First-principles data

Compound; Space group; Case; Theory; Remark; Result; measured
tetragonal MgHg2ZnTe4; I-4, No. 82; -; vdW-DF-C09; -; "elastic constant C13 43.14 GPa; elastic constant C33 60.23 GPa; elastic constant C44 18.55 GPa; Poisson's ratio (Voigt–Reuss–Hill average) 0.376; longitudinal sound velocity vl (polycrystalline) 3.226 km s⁻¹; speed of sound (shear waves, polycrystal) 1.440 km s⁻¹"; -
face-centered cubic zirconium; -; -; DFT-LDA; -; average volume per atom 21.6 Å³ per atom; Zr (Im-3m): volume = 23.72 Å³/atom (diffraction)
Bi2O2Se; I4/mmm; +1.5% shear strain between [001] and [100]; LDA (VWN); -; effective mass of electrons 0.16 m_0; unstrained Bi2O2Se (tetragonal anti-ThCr2Si2 type, I4/mmm): electron mass = 0.17 m_e (single crystal, in the basal plane, Shubnikov-de Haas)
monoclinic Rb3KCd2Pb2; Pm, No. 6; -; HSE06 hybrid DFT; -; computed min. direct gap 0.704 eV; -
monoclinic Ca2Cd3Cu2; C2/m, No. 12; biaxial ε∥ = +1.6%, (001) plane; r2SCAN meta-GGA; -; "largest Cd–ligand distance in the first coordination shell 3.452 Å; strain perpendicular to the (001) plane -1.527 %"; -
rhombohedral Ru2CoNi2Al3; R3m, No. 160; -; PET-OMat-S (machine-learned potential); -; formation energy per atom -0.45 eV per atom; -
tetragonal Co2PtGa3; P4/mmm, No. 123; in the unit cell of Ru2PtGa3; DFT (PBEsol); -; net spin moment 0.21 μ_B/atom; -
monoclinic PtBi2 (platinum dibismuthide); C2/m, No. 12; -; HSE06 hybrid DFT; -; near-Fermi-level density of states (DOS, window half-width ≈ 0.2 eV) 0.302 states/eV per atom; -
IrRu3; C2/m; -; DFT (PBEsol); -; formation energy per atom 0.03 eV per atom; -
cubic FeCoAl4O8; F-43m, No. 216; -; MACE-MPA-0 (machine-learned potential); not the ground state; softest optical mode frequency at q = 0 (negative if unstable) 186.4 cm^-1; -
orthorhombic ZrPd6Ga; Cmmm, No. 65; atomic ordering with Cmmm symmetry; HISS; -; computed band gap 0.00 eV; -
monoclinic Mg2Pt10As3P; C2, No. 5; -; r2SCAN meta-GGA; -; average volume per atom 16.6 Å³ per atom; -
Ba2BiSbO6; R-3; -; MACE-MPA-0 (machine-learned potential); -; formation energy per atom -2.20 eV per atom; -
hexagonal TaN (tantalum mononitride); P-62m, No. 189; [1-100], [11-20] shear strain component = +1.2%; r2SCAN meta-GGA; -; "near-Fermi-level density of states (DOS, window half-width ≈ 0.2 eV) 0.087 states/eV per atom; strain energy 0.871 meV atom⁻¹; shear stress 2.040 GPa"; -
cubic Li2MoS4; Fd-3m, No. 227; -; HSE06 hybrid DFT; -; effective mass of electrons 0.74 m_0; -
B20 PtAl; -; +1.5% [110] uniaxial strain; vdW-DF3-opt1; -; near-Fermi-level density of states (DOS, window half-width ≈ 0.2 eV) 0.214 states/eV per atom; -
monoclinic KRbCd2Sb2Cl12; C2, No. 5; in the unit cell of KRbCd2Ir2Cl12; DFT (PBEsol); -; effective mass of electrons 1.41 m_0; -
Mo16AgAu; C2/m; -; DFT (PBEsol); -; average volume per atom 15.6 Å³ per atom; -
tetragonal Co3Ni; P4/mmm, No. 123; -; DFT (PBEsol); -; net spin moment 1.38 μ_B/atom; -
cubic BaSrAgSb; F-43m, No. 216; -; DFT-LDA; -; "lowest photon energy hν with α ≥ 10 μm⁻¹ 0.611 eV; optical reflectance for 589 nm light 48.37 %; real refractive index (589 nm) 4.392; absorption index k at 589 nm 2.226; real refractive index (193 nm) 0.834; absorption index k at 193 nm 1.420"; -
MnFeB8; P2/m; -; r2SCAN meta-GGA; -; average volume per atom 7.2 Å³ per atom; -
orthorhombic AgCu4NiSn2; Pmm2, No. 25; -; MACE-MPA-0 (machine-learned potential); -; softest optical mode frequency at q = 0 (negative if unstable) 65.22 cm^-1; -
Ni3Ag6Sn2Bi; P3m1; -; r2SCAN+rVV10; -; near-Fermi-level density of states (DOS, window half-width ≈ 0.4 eV) 0.400 states/eV per atom; -
hexagonal Y2N; P63mc, No. 186; -; r2SCAN meta-GGA; -; near-Fermi-level density of states (DOS, window half-width ≈ 0.2 eV) 0.819 states/eV per atom; -